Computed values

1. BaNiS<sub>2</sub> (P4/nmm, no. 129), ε_[110] = -1%, uniaxial: RPBE theoretical VBM–CBM gap 0.00 eV
2. C15 CaPt<sub>2</sub>, external pressure of 1.5 GPa: PBE+SOC N(E) within ~0.2 eV of E<sub>F</sub> 0.694 states/eV per atom
3. layered LiTiO<sub>2</sub> (R-3m, no. 166), ε_[1-100] = -1.6%, uniaxial: DFT-PBEsol average volume per atom 8.8 Å³ per atom
4. GeTiO<sub>3</sub> (Pm-3m, no. 221): GW (G0W0@PBE) (remark: doubtful: the step to a band edge, which was taken from another method's bands, may not hold here) theoretical direct band gap 3.265 eV
5. PbCd4S5 (C2/m): DFT-PBEsol harmonic mean of the directional hole effective masses 0.456 m0
6. Au4PbBi (F-43m), -0.8% biaxial strain in the (001) plane: DFT-PBEsol N(E) within ~0.2 eV of E<sub>F</sub> 0.363 states/eV per atom
7. TaV2NbSi4 (Pmmm), at 8 GPa: DFT-PBEsol lattice constant a 3.339 angstrom, b 4.310 angstrom, c lattice constant 7.508 angstrom, calculated density 7.501 g/cc, ⟨d<sub>NN</sub>⟩ 2.511 angstrom, shortest Si–neighbor distance in the first coordination shell 2.509 angstrom
8. CoNi<sub>2</sub>Cu (P2/m, no. 10), under uniaxial strain of -2.4% in the [010] direction, other dimensions fixed: EAM (force field) E<sub>strain</sub> 6.532 meV per atom, σ<sub>uniaxial</sub> (tensile > 0) -8.123 GPa
9. TiSi<sub>3</sub>O<sub>8</sub> (P-3m1, no. 164), ordered, space group P3m1, 20% unlike pairs: rigid-ion Morse (force field) relative energy taking the P3m1 atomic ordering with 50% unlike-species pairs as zero 22.49 meV per atom
10. LiCaAgAl (F-43m): DFT-PBE K<sub>0</sub> 42 GPa
11. Zn<sub>2</sub>BTaAs<sub>4</sub> (I-4, no. 82): DFT-PBEsol calculated density 6.357 g/cc, ⟨d<sub>NN</sub>⟩ 2.229 angstrom, lattice constant a 5.423 angstrom, c lattice constant 11.05 angstrom, avg. NN distance at the Ta site (4 neighbors) 2.467 angstrom
12. TiCoCu<sub>2</sub> (P4mm, no. 99), +0.5% (001) biaxial strain: DFT-PBEsol theoretical VBM–CBM gap 0.00 eV
13. RbTlV<sub>2</sub>O<sub>6</sub> (Pm, no. 6): PBE+U theoretical k-mesh bandgap (can be wider than the actual bandgap, values under 0.1 eV given as 0) 2.44 eV
14. ZrSi (Cmmm, no. 65): MACE-MPA-0 (machine-learned potential) average volume per atom 18.2 Å³ per atom [measured: ZrSi (Cmcm): volume = 17.49 Å³/atom (diffraction)]
15. CuAlI<sub>3</sub>Br (Cm, no. 8), external pressure of 1 GPa: DFT (LDA) m<sub>e</sub>* 0.53 m0
16. MgSnN<sub>2</sub> (R3m, no. 160): DFT-PBE average volume per atom 14.4 Å³ per atom
17. InPbTe (R-3m, no. 166): DFT (LDA) N(E) within ~0.2 eV of E<sub>F</sub> 0.226 states/eV per atom
18. cubic BaPbO<sub>3</sub>: DFT-r2SCAN N(E) within ~0.2 eV of E<sub>F</sub> 0.232 states/eV per atom
19. BaAl2PbO6 (P4/mmm), at 1.5 GPa: DFT-r2SCAN lattice constant a 3.844 angstrom, c lattice constant 7.478 angstrom, calculated density 7.431 g/cc, ⟨d<sub>NN</sub>⟩ 2.039 angstrom
20. rutile (TiO<sub>2</sub>): DFT-PBEsol average volume per atom 10.3 Å³ per atom [measured: volume = 10.41 Å³/atom (diffraction)]
21. Na<sub>2</sub>OsCl<sub>3</sub>Br<sub>3</sub> (Fmm2, no. 42): DFT-r2SCAN total magnetic moment per atom 0.22 μB/atom
22. SrEu (Cmmm, no. 65), +1.5% shear, axes [010] and [001]: DFT-PBEsol ⟨d<sub>NN</sub>⟩ 3.876 angstrom, shortest Sr–neighbor distance in the first coordination shell 3.876 angstrom, maximum first-shell bond length around strontium 3.883 angstrom
23. InAlN<sub>2</sub> (P3m1, no. 156), lattice fixed to that of GaAlN<sub>2</sub>: GW (G0W0@PBE) theoretical direct band gap 2.609 eV [measured: Al0.5In0.5N (alloy, wurtzite, P63mc): optical gap = 2.56 eV (film, sputtered on sapphire, degenerate n-type 10^20-10^21 cm-3, Burstein-Moss shifted)]
24. BaSr<sub>2</sub>Hf<sub>3</sub>O<sub>9</sub> (P4/mmm, no. 123): DFT-PBEsol (remark: doubtful) harmonic mean of the directional hole effective masses 1.266 m0
25. Eu<sub>2</sub>Os<sub>3</sub>Al<sub>10</sub> (P4/mbm, no. 127): PBE+U E<sub>f</sub> -0.36 eV per atom
26. Hf<sub>2</sub>CSi (Pmmn, no. 59), external pressure of 3 GPa: DFT-r2SCAN lattice constant a 3.245 angstrom, b 5.074 angstrom, c lattice constant 7.470 angstrom, calculated density 10.72 g/cc, ⟨d<sub>NN</sub>⟩ 2.335 angstrom
27. Li<sub>3</sub>TaSe<sub>2</sub>Te<sub>2</sub> (Cmm2, no. 35): DFT-PBEsol calculated density 3.979 g/cc, ⟨d<sub>NN</sub>⟩ 2.518 angstrom, lattice constant a 8.633 angstrom, b 9.345 angstrom, c lattice constant 6.362 angstrom, avg. NN distance at the Li site (6 neighbors) 2.852 angstrom
28. bcc Fe: PBEsol+SOC N(E) within ~0.2 eV of E<sub>F</sub> 0.951 states/eV per atom, average band velocity magnitude at E<sub>F</sub> 3.835 10⁵ m/s, maximum site-projected spin moment 2.215 Bohr magnetons [measured: ordered moment = 2.175 μB (α, for Fe, 300 K, spin moment)]
29. Ba<sub>3</sub>ZrTi<sub>2</sub>Se<sub>9</sub> (P4mm, no. 99), +2.4% (100) biaxial strain: DFT-PBE N(E) within ~0.4 eV of E<sub>F</sub> 0.234 states/eV per atom
30. Ge<sub>2</sub>SiC (R3m, no. 160), external pressure of 4 GPa: DFT (LDA) average volume per atom 14.6 Å³ per atom
31. ZrTe<sub>2</sub>, nanosheet, lattice fixed to that of TiTe<sub>2</sub>: DFT-r2SCAN E<sub>vac</sub> − E<sub>F</sub> 4.83 eV
32. rhombohedral WS<sub>2</sub>, under uniaxial strain of +2% in the [0001] direction, other dimensions fixed: MACE-MPA-0+D3(BJ) (machine-learned potential) E<sub>strain</sub> 0.948 meV per atom, σ<sub>uniaxial</sub> (tensile > 0) 0.841 GPa